DFT results

crystal	space group	case	method	remark	average volume per atom [Å3/atom]	expt.
Gd2OSe2	Pnma	-	MACE-MPA-0+D3(BJ) (machine-learned potential)	-	21.8	volume 22.22 Å³/atom (153 K, diffraction)
Mo3VS8	Imm2, No. 44	-	GFN1-xTB (tight binding)	doubtful: it relaxed to a cell whose proportions differ from the given one's by over 8%	17.2	-
Mo2SSeTe2	P3m1, No. 156	-	PBE+D3(BJ)	-	21.1	-
C15 CaPd2	Fd-3m, No. 227	at 1.5 GPa	SevenNet-l3i5 (machine-learned potential)	-	19.1	-
Mg2TiGeO6	R3, No. 146	-	GGA-PBE	-	10.3	-
Cd3HgZnSe5	Cc	-	r²SCAN	-	27.6	-
PbSnO3 (lead metastannate)	Cmcm, No. 63	-	PBE+D3(BJ)	-	14.2	PbSnO3 (Fd-3m): volume 15.39 Å³/atom (diffraction)
Ti4C3	R-3m, No. 166	-	PET-OMat-S (machine-learned potential)	-	12.8	-
zinc-blende Si0.5Ge0.5	F-43m, No. 216	-	optB88-vdW	-	22.2	-
Ge3Si2C3	P3m1	-	rev-vdW-DF2	-	14.5	-
beta-bismuth monoiodide	C2/m, No. 12	-	r2SCAN+D3(BJ)	-	40.9	volume 39.78 Å³/atom (diffraction)
VSi	Fm-3m, No. 225	-	DFT-LDA	-	13.8	-
Mg6SnZnSe8	C2/m, No. 12	-	DFT-LDA	-	20.7	-
TaWAl	P-6m2, No. 187	-	r²SCAN	-	16.8	-
Pb2ZrHfO6	P4mm	-	GGA-PBEsol	-	14.2	-
Ge2SiN4	I-42d, No. 122	-2.25% biaxial strain in the (100) plane	GGA-PBEsol	-	10.5	-
Al6PAs5	Pm, No. 6	-	r²SCAN	-	22.4	-
tetragonal perovskite barium titanate	-	-2.4% biaxial strain in the (110) plane	PET-OMAD-S (machine-learned potential)	-	12.3	unstrained BaTiO3 (P4mm): volume 12.86 Å³/atom (diffraction)
WMo3S4Se4	P3m1, No. 156	-1.5% uniaxial strain along [11-20]	GFN1-xTB (tight binding)	doubtful: it relaxed to a cell whose proportions differ from the given one's by over 8%	18.3	-
WNb	Imma, No. 74	-	GGA-PBE	-	17.0	-
YbC6	P63/mmc, No. 194	-	GGA-PBEsol	-	10.1	-
AlB6N7	Fmm2	-	SevenNet-l3i5+D3(BJ) (machine-learned potential)	-	9.8	-
ScFe6Sn6	P6/mmm, No. 191	-	GGA-PBE	-	17.1	-
B2 cobalt aluminide	-	-	DFT-LDA	-	10.9	-
Ga4TeSe2S	P3m1, No. 156	+1% uniaxial strain along [11-20]	SevenNet-l3i5+D3(BJ) (machine-learned potential)	-	25.5	-
Ag3VO4	C2/c	-	GGA-PBE	-	15.3	volume 14.58 Å³/atom (100 K, diffraction)
Gd2RuSn2	C2/m	-	PBE+U	-	25.2	-
LaOs4Sb12	Im-3	-	r²SCAN	-	24.2	-
GaB4P5	Cm, No. 8	-	PET-OMat-S (machine-learned potential)	-	13.2	-
zinc-blende titanium carbide	-	-	PET-OMat-S (machine-learned potential)	-	13.3	TiC (Fm-3m): volume 10.13 Å³/atom (diffraction)
KNaBiNbO6	Pmmm, No. 47	-	GGA-PBE	-	13.8	-
ordered Hf0.5Zr0.5O2	I41/a, No. 88	+2% biaxial strain in the (001) plane	PET-OMat-S (machine-learned potential)	-	11.8	-